{"compound": "Sc2Zn2O5", "space_group": "P-3m1", "method": "r2SCAN+rVV10", "theoretical band gap [eV]": 3.18}
{"compound": "alpha-perfluoromethane", "space_group": "#15", "system": "pressurized to 2 GPa", "method": "DD-r2SCANH", "theoretical band gap [eV]": 17.33}
{"compound": "ScIrCoGe", "space_group": "#216", "system": "pressurized to 10 GPa", "method": "optB88-vdW", "theoretical band gap [eV]": 0.00}
{"compound": "SrRh4P3", "space_group": "#123", "method": "MS-PBEl", "theoretical band gap [eV]": 0.00}
{"compound": "CH4N2Se", "space_group": "#26", "method": "B3PW91", "theoretical band gap [eV]": 4.41}
{"compound": "LiScTe2", "space_group": "#44", "method": "DFT (LDA)", "theoretical band gap [eV]": 0.40}
{"compound": "montroydite (HgO)", "space_group": "Pnma", "system": "-2.4% uniaxial strain along [010], other dimensions held", "method": "DD-r2SCANH", "theoretical band gap [eV]": 2.27, "expt.": "unstrained HgO (montroydite, Pnma): band gap 1.9 eV"}
{"compound": "B1 strontium monoxide", "method": "optPBE-vdW", "theoretical band gap [eV]": 3.37, "expt.": "band gap 5.9 eV (rock-salt)"}
{"compound": "FeCo4Pt", "space_group": "P6/mmm", "system": "+4.5% shear strain between [0001] and [11-20]", "method": "HISS", "theoretical band gap [eV]": 0.00}
{"compound": "RhSi2", "space_group": "#225", "system": "in the unit cell of RhGe2", "method": "HSEsol", "theoretical band gap [eV]": 0.00}
{"compound": "In7N3Sb2As2", "space_group": "#1", "system": "pressurized to 0.5 GPa", "method": "DFT-r2SCAN", "theoretical band gap [eV]": 0.00}
{"compound": "Ti3Ga5", "space_group": "#47", "method": "DFT-HSE06", "theoretical band gap [eV]": 0.00}
{"compound": "Zr5AlC2", "space_group": "P-6m2", "method": "revTPSS", "theoretical band gap [eV]": 0.00}
{"compound": "AuNi3Sn3", "space_group": "#8", "method": "HISS", "theoretical band gap [eV]": 0.00}
{"compound": "Na2CdCl4", "space_group": "C2/m", "method": "DFT-HSE06", "theoretical band gap [eV]": 4.84}
{"compound": "PdAs2F12", "space_group": "#2", "method": "vdW-DF-cx", "theoretical band gap [eV]": 0.42}
{"compound": "Mg2V2O7 (magnesium pyrovanadate)", "space_group": "#2", "system": "+1.5% isotropic strain within the (001) plane", "method": "M06-SX", "theoretical band gap [eV]": 5.11}
{"compound": "ScRuCuSn", "space_group": "#216", "system": "in the unit cell of ScCoCuSn", "method": "LAK", "theoretical band gap [eV]": 0.00}
{"compound": "MoW3S8", "space_group": "#44", "method": "GFN1-xTB (tight binding)", "theoretical band gap [eV]": 1.63, "expt.": "Mo0.25W0.75S2 (alloy, P63/mmc): optical gap 1.9 eV (1 layer, reflectance contrast at room temperature)"}
{"compound": "Fe2SnSi", "space_group": "#123", "system": "in the unit cell of Fe2GaSi", "method": "WC", "theoretical band gap [eV]": 0.00}
{"compound": "Mo4CoNi3Si4", "space_group": "#6", "method": "optB88-vdW", "theoretical band gap [eV]": 0.00}
{"compound": "La2TiZnTa2O2", "space_group": "#115", "method": "DFT-HSE06", "theoretical band gap [eV]": 0.00}
{"compound": "Tm2PdPtSb2", "space_group": "#115", "method": "DFT-r2SCAN", "theoretical band gap [eV]": 0.00}
{"compound": "Rb2KI3Br6", "space_group": "C2/m", "method": "PBEsol+D3(BJ)", "theoretical band gap [eV]": 1.34}
{"compound": "Fe5Pt4Ni", "space_group": "#123", "system": "[001] axis strained uniaxially by -0.75%", "method": "PBEsol+DMFT", "theoretical band gap [eV]": 0.00}
{"compound": "B2Al5P7", "space_group": "R3m", "system": "at 4 GPa", "method": "DFT-HSE06", "theoretical band gap [eV]": 1.68}
{"compound": "Al5N2Sb3", "space_group": "#8", "system": "in the unit cell of Ga5N2Sb3", "method": "optPBE-vdW", "theoretical band gap [eV]": 0.00}
{"compound": "V5Cr3", "space_group": "#123", "system": "[110] axis strained uniaxially by +2%", "method": "DFT (LDA)", "theoretical band gap [eV]": 0.00}
{"compound": "Y3LuS4Te2", "space_group": "P-1", "system": "P-1 order with 36% unlike pairs", "method": "r2SCANh", "theoretical band gap [eV]": 2.69}
{"compound": "CsCd4Bi3", "space_group": "#123", "system": "[110] axis strained uniaxially by -1.2%", "method": "DFT-HSE06", "theoretical band gap [eV]": 0.00}
{"compound": "Mg2AgAlS4", "space_group": "#39", "method": "DFT-r2SCAN", "theoretical band gap [eV]": 2.22}
{"compound": "ZrV2Se4Te2", "space_group": "P3m1", "system": "spins ferromagnetic", "method": "r2SCAN+rVV10", "theoretical band gap [eV]": 0.00}